As measured, PbHfO3 (perovskite, Pbam) has a band gap of 3.4 eV (optical measurement). According to DFT (r2SCAN), cubic PbHfO3 (space group Pm-3m) has a theoretical smallest direct gap of 2.940 eV.
Experimentally, Cs2HgSe2 (Pbam) has a band gap of 2.9 eV (powder, diffuse reflectance). At the MN12-SX level, Cs2HgSe2 (space group C2/m) shows a theoretical smallest direct gap of 2.083 eV.
Experiment gives unstrained HfSe2 (1T, P-3m1) a smallest direct gap of 2.02 eV (reflectivity). At the DFT-LDA level, 1T-HfSe2 (space group P-3m1) (+3% uniaxial strain along [0001]) (remark: doubtful: the gap is so narrow that the bands may be crossed or inverted) shows a theoretical smallest direct gap of 1.188 eV.
According to DSH, Sn2HfF8 (space group C2/m) (biaxial ε_∥ = +1.5%, (001) plane) has a theoretical smallest direct gap of 6.935 eV.
At the DFT (r2SCAN) level, Pb3Mg5S8 (space group P3m1) shows a theoretical smallest direct gap of 1.403 eV.
According to HSE12, TiSn3SSe7 (space group P3m1) (at a pressure of 1 GPa) has a theoretical smallest direct gap of 1.304 eV.
According to hybrid DFT (HSE06), CdWN2 (space group P63/mmc) (on the lattice of ZnWN2) has a theoretical smallest direct gap of 2.247 eV, a hole mass (harmonic mean over directions) of 0.676 m_e, a shear modulus (Hill average) of 182.8 GPa, a Young's modulus (Hill average) of 485.6 GPa, an elastic constant C11 of 716.4 GPa and an elastic constant C12 of 350.8 GPa.
According to DFT (r2SCAN), Ag2InGaGeO6 (space group C2) has a theoretical smallest direct gap of 1.247 eV.
According to hybrid DFT (HSE06), BaCr2O5 (space group Pmmn) (under uniaxial strain of +4.5% in the [001] direction, other dimensions fixed) has a theoretical smallest direct gap of 2.845 eV and a uniaxial stress, positive in tension of 3.135 GPa.
At the revTPSS level, RbKCdO2 (space group I4mm) ((001) in-plane biaxial strain of +3%, no out-of-plane cell relaxation) shows a theoretical smallest direct gap of 1.755 eV.
At the evGW0@r2SCAN level, In3GaAl3P7 (space group R3m) shows a theoretical smallest direct gap of 2.191 eV.
At the HISS level, C2N2Se (space group Cmce) (at a pressure of 2 GPa) shows a theoretical smallest direct gap of 5.103 eV.
According to DFT (PBEsol), HfSiO4 (space group Cmmm) has a theoretical smallest direct gap of 1.795 eV.
According to GW (G₀W₀@PBE), Rb2SiF6 (space group Fm-3m) has a theoretical smallest direct gap of 11.45 eV.
According to hybrid DFT (HSE06), MgV2S4 (space group Imm2) (at 4 GPa) has a theoretical smallest direct gap of 1.035 eV.
At the revM11 level, C10H6F6N2O2 (space group P-1) (at a pressure of 2 GPa) shows a theoretical smallest direct gap of 9.272 eV.
At the r2SCAN0 level, RbKCu4Cl4I2 (space group Pm) (biaxial ε_∥ = +3%, (100) plane) shows a theoretical smallest direct gap of 4.382 eV.
At the rVV10 level, SiH2Br2 (space group C2/c) (at a pressure of 4 GPa) shows a theoretical smallest direct gap of 4.294 eV.
At the hybrid DFT (HSE06) level, Rb3AlF6 (space group I4/m) shows a theoretical smallest direct gap of 8.452 eV.
At the mBEEF level, HfZrMo4O16 (space group Pm) (+1.6% biaxial strain in the (001) plane) shows a theoretical smallest direct gap of 3.777 eV.
According to DFT (r2SCAN), CsRb3P2Br10 (space group Pmm2) (at a pressure of 0.5 GPa) has a theoretical smallest direct gap of 2.735 eV.
At the hybrid DFT (HSE06) level, CaAg2SnSe4 (space group I-42m) shows a theoretical smallest direct gap of 1.605 eV and a hole mass (harmonic mean over directions) of 0.469 m_e.
At the GW (G₀W₀@HSE06) level, Cs2ZrI3Cl3 (space group Fmm2) shows a theoretical smallest direct gap of 4.384 eV.
At the DFT (r2SCAN) level, KRbCd2Ir2Cl12 (space group C2) (-1% uniaxial strain along [100]) shows a theoretical smallest direct gap of 2.575 eV.
According to hybrid DFT (HSE06), Rb2Hg3Ti2S8 (space group P-1) (constrained to the Rb2Hg3Sn2S8 lattice) has a theoretical smallest direct gap of 2.986 eV.
At the DFT (r2SCAN) level, Sc4AsP3S8Se8 (space group C2) shows a theoretical smallest direct gap of 1.113 eV.
According to evGW0@r2SCAN, Ag2AlGaS4 (space group I-42m) has a theoretical smallest direct gap of 2.488 eV.
According to hybrid DFT (HSE06), In2Al4As3P3 (space group P3m1) has a theoretical smallest direct gap of 1.872 eV.
Experimentally, InGaO3 (β-Ga2O3 type, C2/m) has a band gap of 3.3 eV (approximate). According to v2-sregTM, InGaO3 (space group Cmc21) has a theoretical smallest direct gap of 2.046 eV.
At the mBJ level, Sr2IrH5 (space group I4mm) shows a theoretical smallest direct gap of 1.148 eV.
According to HSE06+D3, AuCl3 (space group P2_1/c) (at a pressure of 4 GPa) has a theoretical smallest direct gap of 2.477 eV.
At the GFN1-xTB (tight binding) level, GaB5P6 (space group P3m1) (biaxial ε_∥ = -1.5%, (10-10) plane) shows a theoretical smallest direct gap of 0.434 eV.